Calculated properties

In the lab, unstrained SiC (3C (zinc blende), F-43m) shows a highest zone-centre phonon of 797.5 cm⁻¹ (292 K, FTIR reflectance). 3C-carborundum [F-43m, #216] (+2% equibiaxial strain in (001)) was studied in PBEsol (remark: without LO-TO splitting), where its highest Γ-point phonon frequency equals 765 cm⁻¹.